At the r2SCAN+rVV10 level, trigonal manganese dibromide [P-3m1] shows an exfoliation energy of 12.8 meV/Å².
At the r²SCAN level, BaSrO2 [R-3m] shows a crystal density of 5.57 g cm⁻³, a signed distance to the hull of all other phases (positive above) of 23 meV/atom and an E_coh per atom of 5.22 eV atom⁻¹.
According to r2SCAN+rVV10, rhombohedral sodium iridium sulfide NaIrS2 [R-3m] has a net spin moment of 0.00 μB/atom.
According to our DFT code (PBEsol), HfO2: monoclinic HfO2 with 1 F, 1 La and 1 O added, and 1 Hf removed, in charge state −2, structure 5ab147 has an energy referenced to the starting point of 0.89 eV.
According to HSE, monoclinic Rb3BS3 [P2_1/c] has a theoretical minimum vertical gap between the valence and conduction bands of 3.73 eV.
According to r2SCAN+rVV10, orthorhombic thallous fluoride [Pbcm] has a V/N of 20.4 Å³/atom. Experiment gives it a volume of 21.68 Å³/atom (diffraction).
At the r2SCAN+rVV10 level, tetragonal NaGaSiTe4 [I-4] shows a theoretical bandgap energy of 1.79 eV.
According to r²SCAN, the (0001) surface of TmAuSi [P-6m2] has a work function Φ of 2.53 eV.
According to r²SCAN, cubic nickel indium antimonide Ni6InSb [Fm-3m] (remark: the magnetic order is undecided) has a net spin moment of 0.04 μB/atom.
At the r2SCAN ΔSCF energy and orbital transition dipole, with a fixed refractive index level, C-doped h-BN with dopants on B sites (-1,0), (-1,1), (0,0), (0,1) and N sites (-1,-1), (-1,0), (0,-1), (0,0) shows a radiative lifetime of 3.29 ns.
According to Quantum ESPRESSO (PBE, charged gate), the CN–Si6–F sheet stretched by 1% and charged to 1.8×10¹³ e⁻/cm² has a Stark shift ΔEg of -162 meV and a CET of 1.79 nm.
At the r²SCAN level, rhombohedral tin fluoride SnF3 [R-3] shows a crystal density of 4.28 g cm⁻³, a signed distance to the hull of all other phases (positive above) of 29 meV/atom and an E_coh per atom of 4.05 eV atom⁻¹.
At the r2SCAN+rVV10 level, trigonal lithium bismuth magnesium chloride LiBiMgCl6 [P312] shows a V/N of 23.9 Å³/atom.
According to r²SCAN, MnP-type platinum silicide has a V/N of 15.1 Å³/atom. Measurements on PtSi (Pnma) find a volume of 14.79 Å³/atom (diffraction).
According to GGA-PBE, hexagonal Ba-Ni compound BaNi [P6_3/mmc] has a crystal density of 5.86 g cm⁻³, a signed distance to the hull of all other phases (positive above) of 13 meV/atom, an E_coh per atom of 3.31 eV atom⁻¹ and a Fermi-level density of states of 0.59 per eV per atom.
At the r2SCAN+rVV10 level, orthorhombic potassium tetraselenoantimonate [Cmc2_1] shows a heat of formation of -1.03 eV atom⁻¹.
At the r²SCAN level, cubic Ca-Cu compound CaCu [Pm-3m] shows a crystal density of 3.91 g cm⁻³, an E_coh per atom of 2.98 eV atom⁻¹ and a Fermi-level density of states of 0.738 per eV per atom. Experiment gives CaCu (α, Pnma) a density of 3.52 g/cm³ (X-ray diffraction).
At the r2SCAN+rVV10 level, the (100) face of B19 MoPt shows a surface formation energy of 2.89 J/m2.
According to r2SCAN+rVV10, monoclinic potassium tetrafluoropalladate(II) [C2/m] has a V/N of 16.6 Å³/atom.
According to r2SCAN+rVV10, SrBe3O4 [P-62c] has a theoretical bandgap energy of 4.55 eV.
At the r²SCAN level, trigonal gallium hafnium nitride GaHf11N12 [P3m1] shows a theoretical bandgap energy of 0.00 eV.
At the an optimally tuned hybrid (PBE-based) level, triclinic Er4Cu(C2O4)2(HPO3)4(OH)·7H2O [P1] shows a tuned short-range exact-exchange mixing parameter of 34.3 % and a second central moment of the Wannier function used in the tuning procedure of 1.99 Å².
According to r²SCAN, the (0001) face of trigonal lithium copper phosphide Li4Cu4P3 [P-3m1] has a work function Φ of 2.24 eV.
At the r²SCAN level, tetragonal strontium manganese rhodium silicide Sr2MnRhSi2 [P-4m2] shows a V/N of 24.6 Å³/atom.
At the r2SCAN+rVV10 level, α-SnO [P4/nmm] shows a crystal density of 6.52 g cm⁻³, a signed distance to the hull of all other phases (positive above) of 39 meV/atom, an E_coh per atom of 4.58 eV atom⁻¹ and a Fermi-level density of states of 0.02 per eV per atom. Experimentally, it has a density of 6.446 g/cm³ (tetragonal) and a cohesive energy of 837.1 kJ/mol (enthalpy of atomisation at 298.15 K).
According to r²SCAN, rhombohedral thallium niobium fluoride TlNbF6 [R-3] has a V/N of 16.2 Å³/atom.
According to r2SCAN+rVV10, KPtH [I4/mmm] has a net spin moment of 0.00 μB/atom.
At the r2SCAN+rVV10 level, LuRu2Si2 [I4/mmm] shows a V/N of 16.0 Å³/atom. In experiments on it, the volume is 16.06 Å³/atom (diffraction).
According to HSE, Rb2PtH6 [P63mc] has a theoretical bandgap energy of 5.42 eV.
According to GGA-PBE, the (10-11) face of rhombohedral Pt-Au-Cd compound Pt2AuCd [R-3m] has a work function Φ of 4.72 eV.
At the r2SCAN+rVV10 level, tetragonal sodium cadmium oxide Na2CdO2 [I4/mmm] shows a theoretical bandgap energy of 1.71 eV.
According to GGA-PBE, the (110) face of tetragonal V-Ni compound VNi [P4/mmm] (no spin) has a work function Φ of 4.33 eV.